1. alpha-quartz SiO2 (P3221), +1% uniaxial strain along [0001]: PBE lattice constant a 5.022 Å, lattice constant c 5.573 Å, density 2.459 g/cm³, mean distance to the nearest neighbour 1.626 Å, shortest distance from O to its first shell of neighbours 1.626 Å, longest distance from O to its first shell of neighbours 1.629 Å; vs measured: unstrained SiO2 (P3221): a = 4.914, c = 5.406 Å (diffraction); unstrained SiO2 (quartz, P3121): density 2.6 g/cm³ (293 K)
2. gold copper chloride AuCu5Cl6 (#146): GFN1-xTB (tight binding) (remark: without LO-TO splitting) highest zone-center phonon frequency 255 cm-1
3. WMoSe4 (P-6m2), -1.2% biaxial strain in the (0001) plane: GFN1-xTB (tight binding) (remark: without LO-TO splitting) highest zone-center phonon frequency 310 cm-1
4. GeSiO4 (C2), at 4 GPa: rigid-ion Morse (force field) volume 14.4 Å³/atom
5. skippenite (Bi2Se2Te) (R-3m), +0.8% uniaxial strain along [11-20]: GFN1-xTB (tight binding) volume 27.3 Å³/atom; vs measured: unstrained Bi2Se2Te (R-3m): volume 29.43 Å³/atom (diffraction)
6. aluminum scandium oxide AlScO3 (#156): PBEsol mean electron effective mass 0.45 m_e
7. hafnium platinum selenide HfPtSe4 (#12): PBE+D3(BJ) shortest distance from Se to its first shell of neighbours 2.553 Å, longest distance from Se to its first shell of neighbours 2.670 Å
8. BiAsSe2Te, sheet: PBE mean electron effective mass 0.09 m_e
9. La2FeScO6 (P4/mmm), at 10 GPa: PBE density of states within about 0.2 eV of the Fermi level 0.385 states/eV per atom, spin polarisation near the Fermi level -78.38 %
10. InGa3As3Sb (Amm2), +4.5% shear strain between [010] and [100]: SevenNet-0 (machine-learned potential) lowest optical phonon at the zone centre (negative if imaginary) 49.42 cm⁻¹
11. Hf2Zr2S7Se (Cm): r2SCAN calculated smallest direct gap 0.743 eV
12. rhombohedral boron nitride: r²SCAN+rVV10 shear modulus (Hill average) 102.0 GPa, Young's modulus (Hill average) 248.2 GPa, elastic constant C11 933.7 GPa, elastic constant C12 203.1 GPa, elastic constant C13 -0.76 GPa; vs measured: BN (cubic, F-43m): shear modulus 405 GPa (polycrystal, 298 K); BN (α, P63/mmc): Young's modulus 33.73 GPa (ceramic, 298 K, hot-pressed, perpendicular to pressing direction)
13. PbAs2S4 (Pnma), +1.5% biaxial strain in the (010) plane: LDA calculated band gap 0.79 eV
14. Bi2SeTe2 (R3m): r²SCAN+D3(BJ) energy relative to the Cm structure -67.98 meV/atom
15. Ga3AlN4 (Pm), -1% biaxial strain in the (001) plane: HSE06@PBE calculated smallest direct gap 3.835 eV; vs measured: Ga3AlN4 (alloy, P63mc): band gap 3.95 eV (film, 106 nm, 300 K, spectroscopic ellipsometry)
16. CdI2-type stannic selenide, +3% biaxial strain in the (0001) plane: SevenNet-0+D3(BJ) (machine-learned potential) energy relative to the unstrained cell 12.32 meV/atom, mean in-plane stress, positive in tension 2.548 GPa
17. LuFe6Ge3Si3 (#187), +2.4% uniaxial strain along [0001]: LDA (VWN) net magnetic moment 0.54 μB/atom
18. Co3TlN (Pm-3m), spins alternating (111) planes: PBE density of states within about 0.4 eV of the Fermi level 1.125 states/eV per atom, largest spin moment on one atom 0.686 μB, energy relative to the ferromagnetic start 46.25 meV per Co atom
19. In4GaAs2P3 (#119): PBE lowest optical phonon at the zone centre (negative if imaginary) 47.92 cm⁻¹
20. lithium manganese sulfide LiMnS2 (#166): PBE (remark: not the ground state) volume 16.3 Å³/atom
21. TaSTe (F-43m): PET-OMat-S (machine-learned potential) (remark: doubtful: the cell is unstable against strain in DFT) shear modulus (Hill average) 14.90 GPa, Young's modulus (Hill average) 41.11 GPa, elastic constant C11 73.60 GPa, elastic constant C12 48.24 GPa, elastic constant C44 16.60 GPa, Poisson's ratio (Hill average) 0.379
22. intermetallic MnAuNiIn (#216): LDA density of states within about 0.4 eV of the Fermi level 0.583 states/eV per atom, spin polarisation near the Fermi level -29.18 %, largest spin moment on one atom 3.620 μB
23. berlinite aluminium orthophosphate (#152): LDA (remark: doubtful: it includes the strain energy of another functional's geometry) formation energy -2.98 eV/atom; vs measured: formation enthalpy -1734 kJ/mol (298.15 K, HF solution calorimetry of Juza et al.)
24. potassium tin sulfide K4SnS4 (#215), +1.5% biaxial strain in the (001) plane: PBE0@PBE calculated smallest direct gap 3.555 eV